TiMo3S6Te2 (space group P3m1) (on the lattice of ZrMo3S6Te2) was studied in rev-vdW-DF2, where its magnetic moment equals 0.01 μB/atom.
Within hybrid DFT (HSE06), ordered EuRh₂As₀.₅P₁.₅ (space group Amm2) (remark: doubtful: the cell isn't fully relaxed) is found to have a magnetic moment of 1.49 μB/atom.
Y2Fe2Ga (space group Immm) was studied in PBEsol+SOC, where its magnetic moment equals 0.48 μB/atom.
In the lab, Pd3Fe (Pm-3m) shows a saturation moment per atom of 1.09 μB (experimental moment per formula unit). L12 Pd₃Fe was studied in hybrid DFT (HSE06), where its magnetic moment equals 1.14 μB/atom.